In the lab, Sb2Se3 (Pnma) shows a formation enthalpy of -128 kJ/mol (at 298.15 K, by direct synthesis calorimetry).
Q: What does HSE06+D3 give for Sb2Se3 [P-3m1]?
A: The E_form is -0.25 eV atom⁻¹.

Q: What does r²SCAN+rVV10 give for AsNi2Po2 [P63/mmc, #194]?
A: The E_form is -0.15 eV atom⁻¹.

Task: estimate the r²SCAN+rVV10 result for Bi2CoIrZr2 [I-42d, #122].
Answer: E_form -0.59 eV atom⁻¹

When Bi2Se3 (R-3m) is measured, the formation enthalpy is -33.5 kcal/mol (298 K, high-temperature calorimetry).
Q: What does r²SCAN+rVV10 give for Bi2Se3 [C2/m, #12]?
A: The E_form is -0.40 eV atom⁻¹.

Task: estimate the DFT (r2SCAN) result for In2Al2Si3O10 [Fdd2].
Answer: E_form -2.71 eV atom⁻¹

Q: What does DFT (r2SCAN) give for B3Dy2Na3O9 [C2, #5]?
A: The E_form is -2.90 eV atom⁻¹.

Q: What does DFT (r2SCAN) give for Ba8Hf7O24Ti [P4mm, #99]?
A: The E_form is -3.62 eV atom⁻¹.

Q: What does PBE+D3 give for I6SbY [P312, #149]?
A: The E_form is -0.87 eV atom⁻¹.

Task: estimate the DFT (r2SCAN) result for CoLiScSn [F-43m, #216].
Answer: E_form -0.40 eV atom⁻¹

Q: What does DFT (r2SCAN) give for B2Be2Ir [I4/mmm, #139] (no spin)?
A: The E_form is 0.13 eV atom⁻¹.

Q: What does DFT (r2SCAN) give for Tm2Ir5B4 [Fmmm]?
A: The E_form is -0.83 eV atom⁻¹.

Q: What does DFT (r2SCAN) give for Ca2Mg2Pd [I4/mmm]?
A: The E_form is -0.30 eV atom⁻¹.

Task: estimate the DFT (r2SCAN) result for Li3PS4 [I-43m, #217].
Answer: E_form -1.01 eV atom⁻¹

Task: estimate the DFT (PBE) result for CdTlAs [P4/nmm].
Answer: E_form -0.07 eV atom⁻¹

Q: What does DFT (r2SCAN) give for Ag2Sb4Te3 [P-3m1, #164]?
A: The E_form is 0.01 eV atom⁻¹.

Q: What does DFT (r2SCAN) give for Al7Ni3 [Im-3m, #229]?
A: The E_form is -0.45 eV atom⁻¹.